Calculated properties

Experimentally, CaF2 (Fm-3m) has a = 5.464 Å (298 K). revPBE+D3 predicts that CaF2 [Fm-3m] has a unit-cell parameter a of 5.505 angstrom.
In experiments on AgBr (Fm-3m), the band gap is 2.5 eV (powder, UV-vis diffuse reflectance). PBE0 predicts that rock-salt silver bromide [Fm-3m] (on the r2SCAN structure) has a calculated VBM–CBM gap of 2.69 eV.
When WB (β, orthorhombic Bf CrB-type, Cmcm) is measured, the Young's modulus is 608 GPa. r2SCANh predicts that alpha-WB [I41/amd] has an isotropic shear modulus of 232 GPa, an E (polycrystalline average) of 576 GPa, a Poisson's ratio (polycrystalline average) of 0.242, a c11 of 624 GPa, a c12 of 245 GPa and a c13 of 242 GPa.
Experimentally, AlBr3 (P21/c) has a formation enthalpy of -132 kcal/mol (298.15 K). RPA predicts that AlBr3 [P21/c] (on the r2SCAN+rVV10 structure) has an E_form of -1.32 eV/atom.
r2SCAN-L gives SbAs [R3m] an E_form of 0.01 eV/atom.
r2SCAN+D4 predicts that monoclinic zinc tungstate has a c33 of 306 GPa, a c44 of 69.6 GPa and a c66 of 29.6 GPa.
HSEsol gives pyrochlore yttrium dititanate (remark: the highest of several) a Γ-point LO phonon wavenumber of 762 cm^-1.
G0W0@PBE gives In2La2BaS7 [Pbam] (on the r2SCAN structure) a calculated VBM–CBM gap of 2.37 eV.